Within the Wannier-Mott model (on r2SCAN's masses and permittivity), triclinic Sr3Ga3N5 (P-1, no. 2) is found to have an exciton binding energy in the hydrogenic Wannier model of 0.075 eV and an exciton Bohr radius (Wannier-Mott model) of 17.1 Å.

Within r2SCAN, cubic Li8Ag4BiSb3 (P-43m, no. 215) is found to have a total magnetic moment per atom of 0.0 μB per atom.

Within r2SCAN+rVV10, In3AlGeSiAs4 (Cm) is found to have a heat of formation of -0.3 eV atom⁻¹.

Within r2SCAN+rVV10, LiTa8Mo4N16 (P4/mmm) is found to have a theoretical band gap of 0.0 eV.

SrF2 (P63/mmc) was studied in HSE06+D3, where its total magnetic moment per atom equals 0.0 μB per atom.

Within PBEsol, Na2Zn17 (R-3m) is found to have a volume per atom of 16 Å3/atom.

ilmenite-type MnSnO3 (R-3) was studied in r2SCAN+U, where its K0 equals 159 GPa. In the lab, MnSnO3 (perovskite, Pnma) shows a bulk modulus of 196 GPa (high-pressure phase, extrapolated to zero pressure, diamond-anvil powder XRD).

zinc-blende boron nitride was studied in r2SCAN, where its ε(0) equals 7. In the lab, it shows a static permittivity of 7.1 (300 K, infrared reflectivity).

The (221) surface of Li2SiSb (P4/mmm) was studied in r2SCAN, where its surface energy γ equals 0.5 J m⁻².

K3GaAl8 (I-4m2) was studied in r2SCAN, where its total magnetic moment per atom equals 0.0 μB per atom.

OsB2 (P63/mmc) was studied in HSE06+D3, where its volume per atom equals 9 Å3/atom. As measured, OsB2 (Pmmn) has a volume of 9.14 Å³/atom (diffraction).

the trigonal Ni2Be2P(02-21) surface (P-3m1, no. 164) (NM calculation) was studied in r2SCAN, where its surface energy γ equals 1.0 J m⁻².

Within Boltzmann equation in the hybrid HSE06, rhombohedral LaNdAl2O6 (R32, no. 155) (temperature: 300, grain: 20) is found to have a mean phonon thermal conductivity at 300 K from Boltzmann transport with the HSE06 hybrid functional of 6.51 W m⁻¹ K⁻¹, a HSE06-BTE phonon thermal conductivity at 300 K, minimised over all directions of 5.72 W m⁻¹ K⁻¹, a max-to-min anisotropy ratio of the phonon thermal conductivity at 300 K from HSE06 BTE calculations of 1.41, an average phonon linewidth-to-frequency ratio at 300 K from the Boltzmann transport equation with HSE06 of 2.40 %, a HSE06 BTE fraction of phonon thermal conductivity arising from intermode tunneling at 300 K of 11.00 % and an isotropically averaged κph for 20 nm grains at 300 K at the HSE06 level of 4.7 W m⁻¹ K⁻¹.

titanium dioxide-OI was studied in HSE06, where its high-frequency dielectric constant ε∞ equals 6.26, its min. optical phonon freq. (Γ point) equals 119 1/cm and its max. Gamma-point phonon frequency (incl. LO/TO splitting) equals 862 1/cm. In the lab, TiO2 (P42/mnm) shows an electronic permittivity of 6.34 (average over crystal directions).

hexagonal RuOsB2 (P-6m2, no. 187) was studied in r2SCAN, where its heat of formation equals -0.3 eV atom⁻¹.

tetragonal HgAl2SiSb4 (I-42m, no. 121) was studied in HSE06, where its theoretical min. direct gap equals 1.17 eV.